Crystal; Symmetry; Case; Method; Remark; Result; experiment
O3W; P4/nmm; niobium-for-tungsten substitution (Nb_W), doped with 25% niobium; PBEsol; doubtful; "net magnetic moment of the simulation cell (spin only) 0.205 Bohr magnetons; largest on-site spin moment 0.021 Bohr magnetons"; -
Pb5S4Te; C2/m; -; PBE; doubtful; electron effective mass m* 0.15 mₑ; -
Ge2N8SiSnZn4; P1; -; PBE; -; average nearest-neighbor distance around Sn (CN = 4) 2.066 Å; -
FeSe; P4/nmm; 2D form, 1-layer; PBE; doubtful; work function φ 4.32 eV; FeSe (P4/nmm): work function 5.05 eV (on the (001) face, by laser photoemission, on a cleaved crystal)
CoNi3Si8; Pmmm; tin-for-silicon substitution (Sn_Si) (next to 1 Co and 3 Ni), on 1 of 16 sublattice sites; optB88-vdW; -; density of states within about 0.4 eV of the Fermi energy 0.237 states/eV per atom; -
wurtzite AlN; P63mc; (11-20) surface, 7.8 Å film; PBE; -; calculated electronic band gap 2.68 eV; bulk AlN (hexagonal, P63mc): band gap 6.28 eV (0 K)
As2Ga3Sb; P3m1; neutral missing antimony atom (V_Sb), 24 atoms per supercell, pure elements as reference; PBE; -; ΔE_f 2.17 eV; -
Br3ClNa4; Pm-3m; -; PBE; -; "average electronic part of the relative permittivity 2.788; isotropically averaged refractive index n(λ → ∞) 1.670; birefringence Δn (n_e − n_o) 0.000"; -
BN; P-6m2; 2D form, layer count 2; LDA; doubtful; electron affinity (EA) 1.81 eV; BN (cubic, F-43m): electron affinity -0.3 eV
AlV; P-6m2; neutral aluminum antisite on the vanadium site (Al_V), supercell of 36 atoms; PBEsol; -; "avg. 1NN radial relaxation around the defect (+ outward, − inward) 0.015 Å; maximum host-atom displacement Δr_max 0.057 Å"; -
Ag2Al3Co2; Cm; -; SevenNet-l3i5 (machine-learned potential); -; bulk modulus K 104 GPa; -
Se2Zr; P21/c; (1 0 0) face, 19.2 Å thick film; LDA; -; electron affinity (EA) 5.52 eV; Se2Zr (P-3m1): electron affinity 5.02 eV ((001) face, photoemission threshold minus known band gap)
PbSSeZn; P63mc; -; r²SCAN; -; formation energy per atom -0.67 eV/atom; -
BrCl3Mg2; P-6m2; (11-20) face, 4.3 Å thick film; PBEsol; -; "average nearest-neighbour interatomic distance 2.434 Å; slab thickness between the outermost nuclei 3.542 Å; shortest interatomic contact 2.350 Å"; -
α-quartz SiO2; P3121; (0001) surface, 7.3 Å film; HSE06@PBE; -; calculated smallest valence-to-conduction band gap at the same k-point 5.558 eV; bulk SiO2 (P42/mnm): optical gap 8.75 eV (single crystal, 290 K, optical absorption threshold)
OSTh; P4/nmm; (1 0 0) face, 7.9 Å thick film; PBEsol; -; electron affinity (EA) 2.86 eV; -
SrCu2Ga; R-3m; (11-20) surface, 8.4 Å film; PBEsol; -; "average nearest-neighbour interatomic distance 2.576 Å; slab thickness between the outermost nuclei 6.614 Å; shortest interatomic contact 2.413 Å"; -
B12Sc; Fm-3m; (0 0 1) face, 3.7 Å thick film; r2SCAN+rVV10; -; work function φ 6.03 eV; -
hcp Cd; -; (10-10) face, 7.6 Å thick film; PBE+D3; -; density of states within about 0.4 eV of the Fermi energy 0.381 states/eV per atom; -
rock-salt CsH; Fm-3m; -; PBEsol; -; mean atomic volume 30.5 Å3/atom; volume 32.40 Å³/atom (diffraction)
Sb2SeTe2; R3m; 2D form, layer count 2; r2SCAN+D4; doubtful; valence band maximum below the vacuum level 5.35 eV; -
MgCdI4; -; sheet; PBEsol; -; "cell length a 4.175 Å; lattice constant b 7.235 Å; vertical distance between the top and bottom atoms 3.389 Å"; -
AsIn3Sb2; P3m1; (11-20) face, 9.0 Å thick film; PBEsol; -; electron affinity (EA) 3.96 eV; -
O6ReW; P4/mmm; tantalum-for-tungsten substitution (Ta_W), on 1 of 4 sublattice sites; PET-MAD-S 1.6 (machine-learned potential); -; substitution energy E_sub -1.67 eV; -